Calculated properties

- β-Ge3N4 in P63/m, started as P63/m: PBE (remark: doubtful: it includes the strain energy of another functional's geometry) E_form 0.02 eV atom⁻¹ [measured: Ge3N4 (phase not stated): formation enthalpy -61.9 kJ/mol (298 K)]
- F10 Fe1 O2 Sn3 in C2/m: PBE+U maximum site-projected spin moment 4.390 μ_B
- Cr2 Hf4 K2 O13 in C2/m: r2SCAN magnetization M 0.19 μB/atom
- MnFeNiO4 in Imma: PBEsol unit-cell edge length a 5.824 Å, cell parameter along the b axis 5.825 Å, c 8.132 Å, mass density 5.622 g/cm³, mean nearest-neighbour (NN) spacing 1.909 Å, shortest Fe nearest-neighbour distance 1.878 Å
- La2FeAlO6 in R-3, +1.5% biaxial strain in the (0001) plane: BLYP+U (remark: not the ground state) magnetization M 0.50 μB/atom
- GaAlAs2 in C222, -1.5% biaxial strain in the (010) plane: GLLB-SC calculated direct band gap 1.812 eV
- Pb2GaNbO6 in P4/mmm, -0.5% biaxial strain in the (100) plane: revPBE calculated direct band gap 1.182 eV
- C in Fd-3m, (001)-plane biaxial strain: -3%: PBE+D3 atomic volume 5.4 Å³/atom [measured: unstrained C (Fd-3m): volume 5.67 Å³/atom (323 K, diffraction)]
- Ga2 La1 O6 Y1 in P3m1: MACE-MPA-0 (machine-learned potential) atomic volume 12.6 Å³/atom
- Ir1 Ni1 Pt2 Si4 in Pm: MACE-MPA-0 (machine-learned potential) (remark: without LO-TO splitting) highest-frequency Γ mode without LO–TO splitting 415 cm-1
- Ga1 In1 N2 in P3m1, under uniaxial strain of -1.5% in the [1-100] direction: PBEsol unit-cell edge length a 3.321 Å, c 5.516 Å, mass density 6.631 g/cm³, mean nearest-neighbour (NN) spacing 1.987 Å, shortest In nearest-neighbour distance 2.099 Å, longest center-to-vertex distance in the In coordination polyhedron 2.169 Å
- Sn1 Te4 Ti1 in P3m1: PBEsol (remark: doubtful: it includes the strain energy of another functional's geometry) E_form -0.35 eV atom⁻¹
- O8 Ti3 Zr1 in P2/m, (010)-plane biaxial strain: -3%: r2SCAN (remark: without LO-TO splitting) highest-frequency Γ mode without LO–TO splitting 861 cm-1
- Mg2 O4 Si1 in P-3m1, (10-10)-plane biaxial strain: -3%: PBEsol energy relative to the unstrained structure 16.00 meV per atom, average in-plane stress (tensile positive) -8.268 GPa
- Re1 S2 Se2 W1 in P3m1, 4.5 GPa: PBE+D3(BJ) atomic volume 17.2 Å³/atom
- Pt3PdGeSi3 in Pm, +1% biaxial strain in the (010) plane: r2SCAN DOS near E_F (about ±0.2 eV) 0.242 states/eV per atom, energy relative to the unstrained structure 2.156 meV per atom, average in-plane stress (tensile positive) 2.304 GPa
- Al1 Ga1 P2 in Pmc21, uniaxial [001] strain of +2.4%, laterally clamped: PBEsol (remark: without LO-TO splitting) highest-frequency Γ mode without LO–TO splitting 423 cm-1
- Nb2 Se8 Ti1 V1 in C2/m: HSEsol calculated E_gap 0.00 eV
- H4NF phase I, (0001)-plane biaxial strain: -1%: LDA wavenumber of the lowest-lying optical phonon at the Brillouin zone centre (negative if imaginary) 56.38 cm-1, mean clamped-ion dielectric constant 1.847, directionally averaged long-wavelength refractive index 1.359, signed birefringence (n_ε − n_ω) 0.003 [measured: unstrained H4NF (solid, P63mc): refractive index 1.315 (at 589 nm)]
- SnSi5C4Ge2 in Pmm2: PET-OMat-S (machine-learned potential) bulk modulus 130 GPa
- Al1 Co1 Nb1 Ru1 in P4mm, under uniaxial strain of -1% in the [001] direction: PBEsol mean transverse normal strain 0.315 %
- Ga2TeSe in P-6m2, -0.8% uniaxial strain along [11-20]: PBE+D3(BJ) (remark: doubtful: the gap is so narrow that the bands may be inverted) hole effective mass (harmonic mean over directions) 0.098 m0
- Ba1 Hf1 O6 Sr1 Zr1 in F-43m, (001)-plane biaxial strain: +1%: r2SCAN energy relative to the unstrained structure 3.130 meV per atom, average in-plane stress (tensile positive) 3.689 GPa
- Hg1 Sb3 in Pm-3m: r2SCAN (remark: doubtful) average Fermi velocity 6.997 10⁵ m/s
- Al1 Cd1 In1 O4 in R3m, under uniaxial strain of -1% in the [11-20] direction: PBEsol (remark: doubtful: the differences between the cells may be largely numerical noise or rounding) electron band mass 0.22 m0
- Ni in I4/mmm, 2 GPa: LDA atomic volume 10.1 Å³/atom [measured: Ni (Fm-3m) at ambient pressure: volume 10.94 Å³/atom (diffraction)]
- Al2 As4 B1 In1 in Pm: LDA unit-cell edge length a 5.581 Å, cell parameter along the b axis 3.851 Å, c 7.780 Å, mass density 4.760 g/cm³, mean nearest-neighbour (NN) spacing 2.279 Å, β angle of the conventional unit cell 90.09 degrees
- Na2AgNbO4 in P-6m2: MACE-MPA-0 (machine-learned potential) (remark: without LO-TO splitting) highest-frequency Γ mode without LO–TO splitting 762 cm-1
- TlMnW2O8 in P2/c: PBE+U E_form -1.98 eV atom⁻¹
- Ba1 O6 Sr1 Ti2 in Pmm2, under uniaxial strain of +2.4% in the [001] direction: SCAN atomic volume 12.6 Å³/atom
- Mo1 Te2, nanosheet, both in-plane lattice constants changed by +0.5%: LDA (remark: without LO-TO splitting) highest-frequency Γ mode without LO–TO splitting 295 cm-1
- Bi2 Cd1 Ge1 in P-4m2: PBE E_form 0.15 eV atom⁻¹